Within DFT (PBEsol), AlSbO4 (aluminum antimonate) in P3121, no. 152 is found to have a mean atomic volume of 15 Å³/atom.
InAlS2 in Cc was studied in PET-OMAD-S (machine-learned potential), where its arithmetic mean of the Voigt and Reuss shear moduli equals 19.55 GPa, its VRH-averaged elastic modulus E equals 49.25 GPa, its VRH Poisson's ratio equals 0.259, its polycrystalline longitudinal elastic wave velocity v_l equals 4.039 km s⁻¹, its v_t (polycrystal) equals 2.302 km s⁻¹ and its Debye temperature from elastic wave velocities equals 267.2 K.
Cu8Ru in I4/mmm, no. 139 was studied in DFT (PBEsol), where its mean atomic volume equals 12 Å³/atom.
TiSe2 in P63mc (+1.6% biaxial strain in the (0001) plane, other dimensions held) was studied in HSE06+D3(BJ) (remark: without LO-TO splitting), where its highest Γ-point phonon frequency equals 340 cm^-1.
MgSe3Zn2 in P3m1, no. 156 was studied in r2SCAN meta-GGA, where its calculated lowest direct bandgap equals 2.107 eV.
Within PET-OMat-S (machine-learned potential), GaNi4Ta in F-43m, no. 216 is found to have a B_0 of 197 GPa.
Within HISS, AlMoN2Ti2 in Imm2, no. 44 is found to have a lowest zone-center optical phonon frequency (negative if imaginary) of 154.3 cm^-1.
Within r2SCAN meta-GGA, GeK2MgO4 in I-4, no. 82 is found to have a static relative permittivity of 8.
Within r2SCAN meta-GGA, L12 FeNi3 in Pm-3m, no. 221 (-1% uniaxial strain parallel to [110]) is found to have a mean atomic volume of 11 Å³/atom. In experiments on unstrained FeNi3 (Pm-3m), the volume is 11.14 Å³/atom (diffraction).
O4TeZn in P2/c, no. 13 was studied in HSE06 hybrid DFT, where its lowest zone-center optical phonon frequency (negative if imaginary) equals 103.6 cm^-1.
Cr2Ta3 in R-3m, no. 166 was studied in PET-OMat-S (machine-learned potential), where its second-order elastic constant C44 equals 75.83 GPa, its VRH Poisson's ratio equals 0.376, its polycrystalline longitudinal elastic wave velocity v_l equals 4.476 km s⁻¹, its v_t (polycrystal) equals 1.996 km s⁻¹ and its Debye temperature from elastic wave velocities equals 268.3 K.
ordered Si0.25Ge0.75O2 in P-4, no. 81 ((001) biaxial strain, ε_∥ = +2.4%, ε_⊥ = 0) was studied in MACE-MPA-0 (machine-learned potential) (remark: without LO-TO splitting), where its highest Γ-point phonon frequency equals 991 cm^-1.
CdGa2S4 (cadmium thiogallate) in I-4, no. 82 (using the ZnGa2S4 cell parameters) was studied in B1WC, where its calculated lowest direct bandgap equals 3.349 eV. In experiments on unstrained CdGa2S4 (I-4), the smallest direct gap is 3.44 eV (optical absorption).
Within DFT (PBEsol), BiSeO in I4/mmm is found to have a second-order elastic constant C44 of 4.58 GPa and a VRH Poisson's ratio of 0.386.
Pb3S2Se2Zn in Pmm2, no. 25 was studied in DFT (PBEsol), where its heat of formation equals -0.5 eV atom⁻¹.
Within DFT (PBEsol), PbCd3Zn2Se6 in Cm is found to have a B_0 of 44 GPa.
Within r2SCAN meta-GGA, Ru2GaAl in P4/mmm is found to have a calculated density of 9.282 g/cm3, a nearest-neighbor distance averaged over all atoms of 2.589 Å, a lattice parameter a of 2.991 Å, a lattice parameter c of 5.975 Å and an average distance from the Ru site to its 8 nearest neighbors of 2.589 Å.
ordered FeSi0.75Ge0.25 in Im-3m, no. 229 was studied in sX-LDA (remark: doubtful), where its density of states within about 0.4 eV of the Fermi energy equals 0.102 states/eV per atom.
Au3N (gold(I) nitride) in Pm-3m, no. 221 was studied in HSE06 hybrid DFT, where its lowest zone-center optical phonon frequency (negative if imaginary) equals 33.06 cm^-1.
Al2MoRu3 in P4/mmm, no. 123 was studied in DFT-LDA, where its density of states within about 0.2 eV of the Fermi energy equals 0.648 states/eV per atom.
ordered FeAl0.5Ga1.5 in C2, no. 5 was studied in r2SCAN meta-GGA, where its maximum phonon frequency at Γ (simulation cell) equals 352.5 cm^-1 and its maximum spin magnetic moment on a single atom equals 2.087 μB.
CaO6Pb2Pt in Cmmm, no. 65 (at 7.5 GPa) was studied in PET-OMat-S (machine-learned potential) (remark: without LO-TO splitting), where its highest Γ-point phonon frequency equals 631 cm^-1.
Within r²SCAN+D3(BJ)+SOC, Sn2YZn in I4/mmm, no. 139 is found to have a mean atomic volume of 23 Å³/atom.
TaF4 (tantalum tetrafluoride) in I4/mmm, no. 139 (ε_biax = -3% in the (001) plane) was studied in rVV10, where its lowest zone-center optical phonon frequency (negative if imaginary) equals 123.9 cm^-1.